DFT results

| formula | symmetry | case | method | remark | result | observed |
|---|---|---|---|---|---|---|
| RhPt2 | P-3m1 | - | LDA | - | calculated band gap 0.00 eV | - |
| Sc3CoIn2 | P4/mmm, tetragonal | biaxially strained by +2.4% in the (110) plane | PET-OMat-S (machine-learned potential) | - | volume 20.7 Å³ per atom | - |
| In2AlGaSSe3 | Cm, monoclinic | - | PET-OMat-S+D3(BJ) (machine-learned potential) | - | bulk modulus 30 GPa | - |
| SrCo2In2 | I4/mmm, tetragonal | - | PET-OMat-S (machine-learned potential) | - | bulk modulus 60 GPa | - |
| GaAl2BAs4 | Pm | - | DD-r2SCANH | - | calculated band gap 1.62 eV | - |
| WSn2S2Se4 | P3m1, trigonal | - | r2SCAN+rVV10 | - | lowest optical phonon at the zone centre (negative if imaginary) 19.39 cm⁻¹ | - |
| WSn2S5Te | P3m1, trigonal | - | rVV10 | - | volume 22.7 Å³ per atom | - |
| ordered Cd0.25Mg0.75O | Cmmm, orthorhombic | - | r2SCAN | - | bulk modulus 162 GPa | - |
| PdAuCu2 | R3m, rhombohedral | - | PET-OMat-S (machine-learned potential) | - | energy of formation -0.02 eV per atom | - |
| Ag2CdSiS3Te | Cm, monoclinic | - | PBEsol | - | lowest optical phonon at the zone centre (negative if imaginary) 35.46 cm⁻¹ | - |
| Ni2Ag2SnSb | P4mm, tetragonal | lattice parameters set to Ag2Au2SnSb values | PBEsol | - | lowest optical phonon at the zone centre (negative if imaginary) -60.75 cm⁻¹ | - |
| MgZrIrRh | F-43m, cubic | - | SevenNet-l3i5 (machine-learned potential) | - | shear modulus (Hill average) 37.40 GPa; Young's modulus (Hill average) 104.2 GPa; elastic constant C11 182.8 GPa; elastic constant C12 151.6 GPa; elastic constant C44 66.22 GPa; Poisson's ratio (Hill average) 0.393 | - |
| LiCa2AgBr6 | R3, rhombohedral | - | PET-OMat-S (machine-learned potential) | - | lowest optical phonon at the zone centre (negative if imaginary) 37.99 cm⁻¹ | - |
| Nb2CrMn | Fm-3m | - | LDA | doubtful | mean Fermi velocity 4.097 10⁵ m/s | - |
| SrTaIr2Al | I-4m2, tetragonal | - | r2SCAN | - | resistivity from phonons at 300 K (in the basal plane) 43.22 μΩ cm; resistivity from phonons at 300 K (along c) 50.61 μΩ cm; electron-phonon coupling constant λ 0.438; electrons' mean free path at 300 K 4.092 nm | - |
| AuAg2Sn | I-4m2, tetragonal | - | LDA | - | energy of formation -0.06 eV per atom | - |
| Ni3In | Pm-3m | - | PBEsol | - | volume 12.5 Å³ per atom | - |
| MgAl4As4Se | R3m | - | GW (G0W0@r2SCAN) | - | calculated band gap 2.24 eV | - |
| ordered YTe0.5Se0.5 | P4mm, tetragonal | lattice parameters set to In2TeSe values | PBEsol | - | resistivity from phonons at 300 K (in the basal plane) 56.85 μΩ cm; resistivity from phonons at 300 K (along c) 106.2 μΩ cm; electron-phonon coupling constant λ 0.923; electrons' mean free path at 300 K 2.653 nm | - |
| In2LuAlSe5S | P1, triclinic | - | LDA | - | calculated band gap 0.71 eV | - |
| tin(IV) oxide | C2/m, monoclinic | - | HSE06 | - | volume 14.0 Å³ per atom | SnO2 (P42/mnm): volume = 11.91 Å³/atom (diffraction) |
| ordered Sn0.5Ge0.25Si0.25 | Pmm2, orthorhombic | under uniaxial strain of -0.75% in the [010] direction | GFN1-xTB (tight binding) | - | energy relative to the unstrained cell 0.272 meV/atom; uniaxial stress, positive in tension -0.467 GPa | - |
| LaGdY2Bi2 | C2/m, monoclinic | - | PBEsol | - | density of states within about 0.4 eV of the Fermi level 1.037 states/eV per atom; spin polarisation near the Fermi level -13.03 %; highest zone-centre vibration of the computed cell 142.1 cm⁻¹; largest spin moment on one atom 7.233 μB; energy of mixing from LaYBi and GdYBi in the I4/mmm structure 14.31 meV/atom | - |
| TaMo3 | Fm-3m, cubic | - | r2SCAN+rVV10 | - | volume 16.1 Å³ per atom | - |